With r²SCAN+rVV10, we obtain for a film, in (110) orientation, of hafnium cobalt silicide HfCoSi (thickness ≈ 8 Å, indices referred to the ordered cell) a net moment of 0.00 μB/atom.
With PW91, we obtain for the hcp Co (0001) surface [P63/mmc] (18.1 Å thick film) a net moment of 1.59 μB/atom.
Calculations on L10 FeNi with r2SCAN meta-GGA yield a net moment of 1.74 μB/atom. In the lab, Fe0.5Ni0.5 (alloy, Fm-3m) shows a saturation moment per atom of 1.69 μB (experimental value quoted from Swartzendruber et al.).
With DFT (PBEsol), we obtain for intermetallic Mn2CoNi [P4/mmm] a net moment of 2.18 μB/atom.
Calculations on the (100) surface of Co5Ge2Si3 [C2/m] (17.9 Å film) with DFT (PBEsol) yield a net moment of 0.10 μB/atom.
With r2SCAN meta-GGA, we obtain for the intermetallic CoIr2 (001) surface [C2/c] (10.8 Å thick film) a net moment of 0.69 μB/atom.
With DFT-LDA, we obtain for the (111) surface of L12 MnPt3 [Pm-3m] (8.9 Å film) a net moment of 1.05 μB/atom.
With vdW-DF-cx, we obtain for a 2D sheet of manganese bismuth telluride MnBi2Te4 [R-3m] (1-layer) a net moment of 0.71 μB/atom.
Calculations on intermetallic TaFe [Pm-3m] with r2SCAN meta-GGA yield a net moment of 0.50 μB/atom.
Calculations on the (10-10) surface plane of iron antimonide FeSb [P63/mmc] (6.8 Å thick film) with DFT (PBEsol) (remark: doubtful) yield a net moment of 0.83 μB/atom.
Calculations on the (010) surface of Mn2Fe3 [Fmmm] (3.9 Å film) with DFT (PBEsol) (remark: doubtful) yield a net moment of 1.26 μB/atom.
Calculations on the intermetallic MnFePtNi (110) surface [P4mm] (5.7 Å thick film) with r2SCAN meta-GGA yield a net moment of 2.07 μB/atom.